| crystal | space group | case | expt. | functional | remark | result |
|---|---|---|---|---|---|---|
| CaCrCoC2 | I-4m2 | 120° magnetic spiral | - | r2SCAN | - | DOS near EF (about ±0.4 eV) 0.442 states/eV per atom |
| PtNi4 | I4/mmm | - | - | r²SCAN+rVV10 | - | computed bandgap energy 0.00 eV |
| TiAl2 | I4_1/amd | - | TiAl2 (Cmmm): volume 16.09 Å³/atom (diffraction) | PBEsol | - | volume per atom 15.6 A^3/atom |
| ZrInAl2 | P4/mmm | - | - | r2SCAN | doubtful | average Fermi velocity 6.502 10⁵ m/s |
| Sc2InGaO6 | R3 | - | - | AM05 | doubtful: it includes the strain energy of another functional's geometry | E_f -2.70 eV/atom |
| Pb4GeSe4Te | R3m | - | - | PET-OMAD-S (machine-learned potential) | - | isotropic shear modulus μ (Hill approximation) 22.09 GPa; modulus of elasticity (Hill average) 57.15 GPa; Poisson's ratio (Voigt–Reuss–Hill average) 0.293; polycrystalline longitudinal elastic wave velocity vl 3.072 km/s; transverse acoustic velocity vT in polycrystalline form 1.662 km/s; Debye temperature from elastic wave velocities 182.0 K |
| CuAg3V4O12 | Immm | -3% (001) biaxial strain | - | r2SCAN | - | computed bandgap energy 0.00 eV |
| Al5Sb3As2 | C2 | - | - | HSE06 | - | computed bandgap energy 1.81 eV |
| Co4Pd3 | R-3m | - | - | PBEsol+DMFT | - | largest long-lived d-shell local moment in the paramagnetic state 1.281 μ_B; largest equal-time local magnetic moment of any d shell 1.806 μ_B; quasiparticle mass enhancement 2.865 |
| Ti4PbC2Se | P-6m2 | - | - | RPA@r²SCAN | - | E_f -0.91 eV/atom |
| CdSnS | P3m1 | - | - | PBEsol | - | volume per atom 23.0 A^3/atom |
| kesterite Cu2ZnGeTe4 | - | under 1.5 GPa pressure | - | HSE06 | - | computed smallest valence-to-conduction band gap at the same k-point 0.802 eV |
| BaCaMnO4 | I4mm | ε_[001] = +1%, uniaxial | - | MACE-MPA-0 (machine-learned potential) | - | volume per atom 14.1 A^3/atom |
| RuIrNi4Si6 | Pmm2 | - | - | PBEsol | - | Debye temperature from elastic wave velocities 517.0 K |
| alpha-Mg2C3 | - | -1% (001) biaxial strain | - | rSCAN | - | me* 0.47 m_0 |
| Mg5ZnSe3Te3 | P3m1 | +0.75% (11-20) biaxial strain | - | BLYP | - | me* 0.16 m_0 |
| Ag4CdHgBr8 | Amm2 | - | - | PBEsol | - | absorption edge at α = 10 μm⁻¹ 2.800 eV; optical reflectivity at a wavelength of 589 nm 16.60 %; index of refraction at 589 nm 2.325; extinction coefficient at 589 nm 0.309; index of refraction at 193 nm 2.472; extinction coefficient at 193 nm 0.875 |
| SrPt3B | P4mm | - | - | SCAN | doubtful: it includes the strain energy of another functional's geometry | E_f -0.71 eV/atom |
| L12 NbAl3 | - | - | NbAl3 (I4/mmm): formation enthalpy -28.4 kcal/mol (298 K) | HSE06 | doubtful: it includes the strain energy of another functional's geometry | E_f -0.32 eV/atom |
| Fe3GaN | Cmcm | +1% biaxial strain in the (001) plane | - | HSE06 | - | magnetic moment 1.91 Bohr magnetons per atom |
| Au2SnBi | Cm | - | - | r2SCAN | - | minimum pair distance r_min around Au sites 2.737 Å |
| HFeOSe | Pm | -3% (010) biaxial strain | - | r2SCAN | - | magnetic moment 0.05 Bohr magnetons per atom |
| Zn3CdHg2S6 | P1 | - | - | PBEsol | - | Debye temperature from elastic wave velocities 244.4 K |
| Hf3Ti2Se7Te3 | P3m1 | on the lattice of Hf3Zr2Se7Te3 | - | r²SCAN+D3(BJ) | - | mean NN distance 2.681 Å; avg. NN distance at the Ti site (6 neighbors) 2.656 Å |